DFT results

Q: What does SevenNet-0+D3(BJ) (machine-learned potential) give for LiBiZr₂O₆ (lithium bismuth zirconium oxide) (P4/mmm)?
A: The V/N is 14.0 Å3/atom.

Task: estimate the LAK result for BiPSe₄ (Cmcm).
Answer: V/N 32.8 Å3/atom

Q: What does MACE-MPA-0 (machine-learned potential) give for intermetallic Ti₂NbCo₄Al₅ (Pm)?
A: The V/N is 13.7 Å3/atom.

Task: estimate the PET-OMAD-S (machine-learned potential) result for Pb₂SSe (R-3m) ((10-10) plane strained biaxially by +2.4%).
Answer: V/N 27.6 Å3/atom

Task: estimate the DFT (PBEsol) result for FeO (Fm-3m) (+4.5% uniaxial strain along [111]).
Answer: V/N 9.6 Å3/atom
In the lab, unstrained FeO (Fm-3m) shows a volume of 10.12 Å³/atom (298 K, diffraction).

Q: What does GFN1-xTB (tight binding) give for SiGe (P-3m1) (-2.4% biaxial strain in the (0001) plane)?
A: The V/N is 22.3 Å3/atom.

Task: estimate the DFT (PBEsol) result for TiSiC2 (P3m1).
Answer: V/N 11.5 Å3/atom

Q: What does DFT (PBEsol) give for NiAg2Al5 (Pmm2) (-2.4% biaxial strain in the (001) plane)?
A: The V/N is 15.1 Å3/atom.

Task: estimate the SevenNet-l3i5 (machine-learned potential) result for Ga₂CO (P-6m2).
Answer: V/N 11.9 Å3/atom

Task: estimate the PET-MAD-S 1.6 (machine-learned potential) result for GaB₃N₂P₂ (Amm2).
Answer: V/N 10.4 Å3/atom

Q: What does DFT (PBEsol) give for Li2PbO3 (C2/c)?
A: The V/N is 10.7 Å3/atom.

Task: estimate the SevenNet-l3i5 (machine-learned potential) result for rhombohedral dichromium triselenide (R-3) ((0001) plane strained biaxially by +1.2%).
Answer: V/N 20.8 Å3/atom
In the lab, unstrained Cr2Se3 (R-3) shows a volume of 19.49 Å³/atom (diffraction).

Q: What does rev-vdW-DF2 give for CdSnO₂ (cadmium tin oxide) (P4mm)?
A: The V/N is 17.4 Å3/atom.

Q: What does DFT (PBEsol) give for Mn₂YGeC (Cmcm) (alternating spin-up and spin-down (100) planes)?
A: The V/N is 13.7 Å3/atom.

Task: estimate the PET-OMAD-S (machine-learned potential) result for AlBN₂ (P3m1).
Answer: V/N 8.2 Å3/atom

Q: What does PW91 give for Y₃NbO₇ (yttrium niobium oxide) (Cmmm) (at 5 GPa)?
A: The V/N is 13.3 Å3/atom.

Q: What does DFT-LDA give for Ge₂Sb₂S₅ (P-3m1)?
A: The V/N is 20.9 Å3/atom.

Q: What does CHGNet 0.3.0 (machine-learned potential) give for GaAl₂N₃ (gallium aluminum nitride) (Cm)?
A: The V/N is 11.0 Å3/atom.

Q: What does SevenNet-0+D3(BJ) (machine-learned potential) give for SnGeO₄ (Pmn2₁) ((010) plane strained biaxially by -3%)?
A: The V/N is 10.7 Å3/atom.

Q: What does DFT (PBEsol) give for InScN₂ (indium scandium nitride) (P3m1) (uniaxially strained by +2% along [1-100])?
A: The V/N is 14.8 Å3/atom.

Q: What does DFT (PBE) give for HfZr₅N₆ (hafnium zirconium nitride) (C2/m)?
A: The V/N is 12.0 Å3/atom.

Q: What does MACE-MPA-0 (machine-learned potential) give for Pb₄SSe₃ (Pmmm)?
A: The V/N is 29.5 Å3/atom.

Task: estimate the DFT (PBEsol) result for Hf4AuCu (C2/m) (-3% biaxial strain in the (001) plane).
Answer: V/N 18.5 Å3/atom

Task: estimate the DFT (PBEsol) result for Ti2CoAl3 (P4mm) (at 5 GPa).
Answer: V/N 13.9 Å3/atom

Q: What does DFT (PBEsol) give for WTi₃O₈ (tungsten titanium oxide) (P2/m) (at 2.5 GPa)?
A: The V/N is 10.5 Å3/atom.

Q: What does DFT-LDA give for Mo₂W₂SSe₇ (Pm)?
A: The V/N is 19.3 Å3/atom.

Task: estimate the DFT (PBEsol) result for Hf2TiC3 (P2/m) (-1.2% biaxial strain in the (001) plane).
Answer: V/N 11.3 Å3/atom

Task: estimate the DFT (PBEsol) result for Ga₂Al₃Sb₅ (gallium aluminum antimonide) (Imm2) ((100) plane strained biaxially by -1.5%).
Answer: V/N 28.5 Å3/atom

Q: What does PET-MAD-S 1.6 (machine-learned potential) give for WSiC₂ (P3m1)?
A: The V/N is 11.4 Å3/atom.

Task: estimate the EAM (force field) result for intermetallic Fe₇Co₄Ni₃ (Pm).
Answer: V/N 11.4 Å3/atom

Q: What does SevenNet-0 (machine-learned potential) give for Ba₈As₄OH₂ (I4/mmm) (uniaxially strained by -0.5% along [001])?
A: The V/N is 31.9 Å3/atom.

Task: estimate the DFT (PBE) result for Co₂Zr₂PSb (R3m) (at 3 GPa).
Answer: V/N 16.9 Å3/atom